Simulation summary

Q: What does LDA give for Ga2AlNAs2 in P3m1?
A: The B$_0$ is 92 GPa.

Task: estimate the GFN1-xTB (tight binding) result for ordered Si$_{0.5}$Ge$_{0.125}$Sn$_{0.375}$ in P2, monoclinic (+2% [010] uniaxial strain).
Answer: strain energy 1.744 meV per atom and stress along the uniaxial loading direction (positive for tension) 1.022 GPa

Q: What does PET-MAD-S 1.6 (machine-learned potential) give for ordered In$_{0.625}$Ga$_{0.125}$Al$_{0.25}$As$_{0.75}$Sb$_{0.25}$ in Pm, monoclinic?
A: The lowest optical phonon frequency at Γ (imaginary shown as negative) is 32.10 cm^-1.

Q: What does PBEsol give for Co$_3$Mn in Pm$\bar{3}$m, cubic?
A: The B$_0$ is 186 GPa.

Q: What does GLLB-SC give for CdBe3F8 in C2/m (remark: doubtful)?
A: The hole effective mass (harmonic mean over directions) is 3.703 mₑ.

Task: estimate the PBE0@PBE result for In$_3$P$_2$As in P3m1, trigonal (ordered P3m1 structure with 17% unlike-atom pairs).
Answer: calculated direct gap E$_g$,dir 1.674 eV

Task: estimate the PET-OMat-S (machine-learned potential) result for ordered Co$_3$As$_{0.5}$P$_{0.5}$ in C2, monoclinic (-1.5% equibiaxial strain in (010)).
Answer: strain energy 3.976 meV per atom and mean biaxial stress (tension positive) -3.809 GPa

Task: estimate the rigid-ion Morse (force field) result for TiSiO$_4$ in Cmmm, orthorhombic (+1% equibiaxial strain in (001)).
Answer: strain energy 2.488 meV per atom and mean biaxial stress (tension positive) 4.143 GPa

Task: estimate the r2SCAN result for TaGaP in P-62m.
Answer: N(E) within ~0.2 eV of E$_F$ 0.427 states/eV per atom

Q: What does PBEsol give for PdCo$_3$ in Imm2, orthorhombic (ferromagnetic configuration)?
A: The cell length a is 2.575 Å, the lattice constant b is 8.217 Å, the lattice parameter c is 4.407 Å, the density is 10.09 g/cm^3 and the mean nearest-neighbour (NN) spacing is 2.490 Å.

Q: What does PBE give for CaKCO$_3$F in P$\bar{6}$m2, hexagonal?
A: The electron effective mass m* is 0.62 mₑ.

Task: estimate the PBE+D3(BJ) result for GeSi$_2$N$_4$ in Pm, monoclinic (-2.4% equibiaxial strain in (100)) (remark: doubtful).
Answer: hole effective mass (harmonic mean over directions) 6.589 mₑ

Task: estimate the mBJ result for Al$_3$SbAs$_2$ in P3m1, trigonal.
Answer: electron effective mass m* 0.15 mₑ

Task: estimate the PET-OMAD-S+D3(BJ) (machine-learned potential) result for Cd2AsCl in P3m1.
Answer: lowest optical phonon frequency at Γ (imaginary shown as negative) 25.30 cm^-1

Q: What does PBE give for LuLaF$_6$ in P2/m, monoclinic?
A: The B$_0$ is 67 GPa.

Task: estimate the PBE result for NiCo$_3$Fe$_4$ in P4/mmm, tetragonal.
Answer: formation energy -0.02 eV atom⁻¹

Q: What does TPSS give for TiP-type HfP?
A: The calculated band gap is 0.00 eV.

Task: estimate the PBEsol result for 10H-ZnS (-1% [1$\bar{1}$00] uniaxial strain).
Answer: cell length a 3.761 Å, lattice parameter c 31.00 Å, density 4.231 g/cm^3, mean nearest-neighbour (NN) spacing 2.313 Å, shortest center-to-vertex distance in the S coordination polyhedron 2.313 Å and d$_{max}$ from S to its first coordination shell 2.321 Å
Experiment gives unstrained ZnS (10-layer polytype, P63mc) a = 3.824, c = 31.2 Å (diffraction). Experiment gives unstrained ZnS (phase not stated) a density of 4.1 g/cm³.

Q: What does PBEsol give for PdCo$_4$Fe$_5$ in P4/mmm, tetragonal?
A: The formation energy is -0.01 eV atom⁻¹.

Task: estimate the PBEsol result for Cu$_2$SiO$_4$ in I4$_1$/amd, tetragonal (+0.75% [001] uniaxial strain).
Answer: cell length a 5.390 Å, lattice parameter c 10.23 Å, density 4.900 g/cm^3, mean nearest-neighbour (NN) spacing 1.726 Å, shortest center-to-vertex distance in the O coordination polyhedron 1.647 Å and d$_{max}$ from O to its first coordination shell 1.647 Å

Q: What does PBE give for MoTaN in P3m1, trigonal?
A: The density is 12.38 g/cm^3, the mean nearest-neighbour (NN) spacing is 2.145 Å, the cell length a is 3.093 Å, the lattice parameter c is 4.708 Å and the average nearest-neighbor distance at the 3-coordinate Mo site is 2.139 Å.

Task: estimate the PET-OMAD-S (machine-learned potential) result for a sheet of MoSeTe (-1.2% uniaxial strain in its plane, at right angles to a shortest lattice vector).
Answer: strain energy 1.361 meV per atom and uniaxial stress (tension positive) -1.110 N/m

Q: What does PBEsol give for SnTiSr$_2$O$_6$ in I4/m, tetragonal (+0.75% [001] uniaxial strain)?
A: The electron effective mass m* is 0.62 mₑ.

Q: What does HSE06@PBE give for ordered K$_{0.5}$Na$_{0.5}$HS in Pm, monoclinic (-1.5% biaxial (001) strain at constant perpendicular cell length)?
A: The calculated band gap is 3.94 eV.

Q: What does PBEsol give for MnVZrSc in Pmmm, orthorhombic (shear strain of +2.25% between the [100] and [010] directions) (remark: not the ground state)?
A: The magnetization M is 1.02 μB per atom.

Q: What does GW (G0W0@PBE) give for tetragonal ZrOS in P4/nmm, tetragonal (-1% equibiaxial strain in (001))?
A: The calculated direct gap E$_g$,dir is 1.712 eV.

Task: estimate the PBE result for ordered Sc$_{0.6}$In$_{0.4}$N in I4/mmm, tetragonal (remark: without LO-TO splitting).
Answer: ω$_{max}$(Γ) 611 cm^-1

Q: What does PBE give for a two-dimensional structure of VTe$_2$?
A: The N(E) within ~0.2 eV of E$_F$ is 0.555 states/eV per atom, the spin polarization around the Fermi energy is 0.59 % and the highest spin magnetic moment among all atomic sites is 1.129 Bohr magnetons.

Q: What does PET-MAD-S 1.6 (machine-learned potential) give for LiInO in P4/mmm, tetragonal (remark: without LO-TO splitting)?
A: The ω$_{max}$(Γ) is 364 cm^-1.

Task: estimate the LDA result for NiFeS$_2$ in Fd$\bar{3}$m, cubic.
Answer: density 5.898 g/cm^3, mean nearest-neighbour (NN) spacing 2.315 Å, cell length a 9.302 Å and average nearest-neighbor distance at the 6-coordinate Fe site 2.347 Å

Task: estimate the PBE+D3(BJ) result for SbTe in P6$_3$/mmc, hexagonal (remark: doubtful).
Answer: N(E) within ~0.2 eV of E$_F$ 0.723 states/eV per atom

Q: What does PBE+U give for ordered EuCd$_{0.4}$Zn$_{0.6}$ in P4/mmm, tetragonal?
A: The average volume per atom is 29.8 Å3/atom.